Hg3S2F2 (I213): theory against experiment

Density: calculated: r2SCAN+rVV10 8.83 g/cm³; DFT-r2SCAN 8.53 g/cm³; HSE06+D3 8.81 g/cm³; DFT-PBE 7.89 g/cm³ | expt.: 8.68 g/cm³ (powder, X-ray density); 8.64 g/cm³ (powder, pycnometry)
Volume: calculated: DFT-r2SCAN 19.57 Å³/atom; r2SCAN+rVV10 18.91 Å³/atom; HSE06+D3 18.96 Å³/atom; DFT-PBE 21.17 Å³/atom | expt.: 19.26 Å³/atom (diffraction)
Lattice constant a: calculated: DFT-HSE06 8.31 Å; DFT-r2SCAN 8.182 Å | expt.: 8.14 Å (diffraction)